Calculated properties

| compound | symmetry | system | functional | remark | top zone-centre optical mode [1/cm] | experiment |
|---|---|---|---|---|---|---|
| CuScSe2 | Pmm2 | at 0.5 GPa | DFT-LDA | without LO-TO splitting | 317 | - |
| ordered NiSe$_{0.25}$Te$_{0.75}$ | R3m | - | DFT (PBEsol) | without LO-TO splitting | 274 | - |
| V$_4$Cr | R$\bar{3}$m | [11$\bar{2}$0], [0001] shear strain component = +1.5% | MACE-MPA-0 (machine-learned potential) | without LO-TO splitting | 293 | - |
| GaGeSb$_2$ | R$\bar{3}$m | - | r2SCAN meta-GGA | without LO-TO splitting | 145 | - |
| PbTe | P63/mmc | +0.8% uniaxial strain along [11-20] | GFN1-xTB (tight binding) | without LO-TO splitting | 162 | unstrained PbTe (rock salt, Fm-3m): highest zone-centre phonon 18 cm⁻¹ (5 K, optical spectroscopy) |
| Cd$_2$AsCl | I$\bar{4}$2d | - | PET-OMAD-S (machine-learned potential) | without LO-TO splitting | 246 | - |
| NbVW | P$\bar{3}$m1 | - | HISS | doubtful: it relaxed to a cell whose proportions differ from the given one's by over 8%; without LO-TO splitting | 297 | - |
| VCu$_3$ | Pm$\bar{3}$m | - | HSE06 hybrid DFT | without LO-TO splitting | 247 | - |
| RbTlPb$_2$Cl$_6$ | R3 | - | r2SCAN meta-GGA | without LO-TO splitting | 240 | - |
| Cu$_4$Si | I$\bar{4}$2m | - | PET-OMat-S (machine-learned potential) | without LO-TO splitting | 424 | - |
| ordered In$_{1.5}$Ga$_{1.5}$N$_2$As | P3m1 | - | PET-MAD-S 1.6+D3(BJ) (machine-learned potential) | without LO-TO splitting | 659 | - |
| LiBaZnF$_6$ | P312 | - | DFT (PBEsol) | without LO-TO splitting | 442 | - |
| AgCu$_5$ | P4/mmm | uniaxially strained by +1.5% along [110], zero transverse strain | r2SCAN meta-GGA | without LO-TO splitting | 239 | - |
| Cs$_2$YSbTe$_4$ | P2/m | - | r2SCAN meta-GGA | without LO-TO splitting | 167 | - |
| MgTiPtIr | F-43m | - | PET-OMat-S (machine-learned potential) | without LO-TO splitting | 316 | - |
| Pb2HfTiO6 | Imm2 | at 8 GPa | HSE06 hybrid DFT | without LO-TO splitting | 862 | - |